Calculated properties

compound	symmetry	system	measured	theory	remark	result
triclinic BaSrCu2O8	P1	-	-	LDA+U	doubtful	directionally averaged hole effective mass (harmonic mean) 2.670 mₑ
tetragonal Sc3GeN(100) surface	P4/mbm	t_film = 12.2 Å	-	HSE06	-	near-Fermi-level density of states (DOS, window half-width ≈ 0.2 eV) 0.638 states/eV per atom
half-Heusler VRuSb(110) surface	F-43m	t_film = 8.4 Å	-	r2SCAN	-	E_surf 1.79 J/m^2
γ-GaSe	-	gallium-site hafnium (site 2 of 2), substituted fraction x = 1/14	-	vdW-DF-C09	-	total spin magnetic moment of the cell 1 Bohr magnetons; maximum local spin moment 0.543 Bohr magnetons
cubic RhSbS	P2_13	-	-	HSE06	-	calculated widest gap in the density of states around EF 1.552 eV; calculated E_gap (HOMO-LUMO) 1.552 eV
rhombohedral NaYTl2Cl6	R-3	-	-	PBEsol	-	calculated widest gap in the density of states around EF 3.997 eV; calculated E_gap (HOMO-LUMO) 3.997 eV
Rh2InSn	-	film, in (100) orientation,, ~9 Å thick ({110} of the parent cubic lattice), outermost In replaced by Mg	-	PBEsol	-	average distance from each atom to its closest neighbor 2.682 Å; vertical distance between the top and bottom atoms 6.833 Å; shortest interatomic distance between a substituted site and the remainder of the film 2.885 Å
hexagonal Ni2Cu3Al3(10-10) surface	P-62m	t_film = 16.8 Å	-	r2SCAN	doubtful: the k-mesh, or the interpolation on it, may be too coarse	near-Fermi-level density of states (DOS, window half-width ≈ 0.2 eV) 0.421 states/eV per atom
orthorhombic Pt3Au	Pmmm	-	-	PBEsol	-	near-Fermi-level density of states (DOS, window half-width ≈ 0.4 eV) 1.237 states/eV per atom
monoclinic La6PAs5	C2/m	-	-	SevenNet-l3i5 (machine-learned potential)	-	ΔHf -1.61 eV atom⁻¹
hexagonal Mg6La2Ge3(10-10) surface	P-62m	t_film = 21.3 Å	-	r2SCAN	-	work function 3.74 eV
orthorhombic Y4BSe3	Cmmm	-	-	WC	-	near-Fermi-level density of states (DOS, window half-width ≈ 0.4 eV) 0.307 states/eV per atom
L21 FeCo2Ga	-	-	saturation moment per atom = 1.292 μB	OFR2	-	total magnetic moment per atom 1.25 μB/atom
trigonal SrAg2Te2(11-20) surface	P-3m1	t_film = 13.9 Å	-	r2SCAN	-	IP 4.57 eV
Ta4Nb3	R-3m	-	-	PET-OMAD-S (machine-learned potential)	-	elastic tensor component C44 20.65 GPa; isotropic Poisson ratio (VRH) 0.440; longitudinal acoustic velocity (polycrystalline average) 3.736 km s⁻¹; polycrystalline transverse sound velocity 1.222 km s⁻¹; ΘD (elastic) 159.1 K
YNi2Ga	-	film, in (11-20) orientation,, ~12 Å thick, indexed on the ordered crystal's axes	-	HSE06	-	calculated bandgap 0.00 eV
trigonal TiSnS2Se2	P-3m1	titanium-site niobium, substituted fraction x = 1/4	-	MS1	doubtful: it includes the strain energy of another functional's geometry	substitutional energy 1.32 eV
hexagonal close-packed Al(10-11) surface	-	t_film = 10.9 Å	Al (Fm-3m): work function = 4.24 eV (298 K, contact potential difference)	BLYP	-	work function 3.41 eV
In2Ga2S3Se	Cm	sheet, 1 layer	-	r2SCAN+D3(BJ)	doubtful	IP 6.48 eV
monoclinic In6P5As(100) surface	C2	t_film = 6.3 Å	-	r2SCAN	-	E_surf 0.76 J/m^2
trigonal InBP2(11-20) surface	P3m1	t_film = 3.6 Å	-	PET-OMat-S (machine-learned potential)	-	E_surf 0.04 J/m^2
AgGaTe2	I-42d	As substituting for Te, 25% As	undoped AgGaTe2 (chalcopyrite, I-42d): band gap = 1.32 eV (300 K)	r2SCAN+D4+SOC	-	calculated widest gap in the density of states around EF 0.556 eV; calculated E_gap (HOMO-LUMO) 0.000 eV
trigonal ZrW2CrMo2N6	P312	-	-	MACE-MPA-0 (machine-learned potential)	doubtful: the cell and its end members may not have kept one structure	enthalpy of mixing ΔH_mix from the P312 end members ZrW2Mo3N6 and ZrW2Cr3N6 13.69 meV atom⁻¹
rhombohedral Ni3Sn4	R-3m	neutral nickel on the tin site (6-fold site), Sn-rich environment, 28 atoms per supercell	-	rev-vdW-DF2	doubtful: it includes the strain energy of another functional's geometry	formation energy E_f 1.71 eV